DFT results

With BEEF-vdW, we obtain for KAg2SbS4 in I-42m a cell volume per atom of 27 Å³/atom. Experimentally, it has a volume of 25.01 Å³/atom (diffraction).
Calculations on alpha-manganese(II,III) oxide with rev-vdW-DF2 yield a cell volume per atom of 11 Å³/atom. Experimentally, it has a volume of 11.25 Å³/atom (295 K, diffraction).
Calculations on anatase (titanium dioxide) with PET-OMAD, harmonic, on a structure that the potential relaxed and DFT didn't (remark: without LO-TO splitting) yield a top zone-centre optical mode of 614 1/cm. Experiment gives it a highest zone-centre phonon of 639 cm⁻¹ (anatase, powder, Raman).
With RPBE, we obtain for A-lanthanum oxide a length of lattice vector a of 3.964 angstrom and a lattice parameter c of 6.289 angstrom. Measurements on it find a = 3.94, c = 6.13 Å (hexagonal).
With PBE0, we obtain for willemite-type zinc germanate a length of lattice vector a of 14.291 angstrom and a lattice parameter c of 9.545 angstrom. As measured, it has a = 14.22, c = 9.48 Å.
Calculations on magnesium bromide in P-3m1 with r2SCAN+D4 yield a length of lattice vector a of 3.836 angstrom and a lattice parameter c of 6.342 angstrom. As measured, it has a = 3.83, c = 6.27 Å (CdI2 type (C6)).
With r2SCAN, we obtain for A-type praseodymium(III) oxide in P-3m1 a length of lattice vector a of 3.895 angstrom and a lattice parameter c of 6.087 angstrom. As measured, it has a = 3.85, c = 6 Å (A-type (hexagonal La2O3 type)).
Calculations on Sr2Bi2O5 in Pnma with HSEsol yield a calculated bandgap energy of 3.2 eV.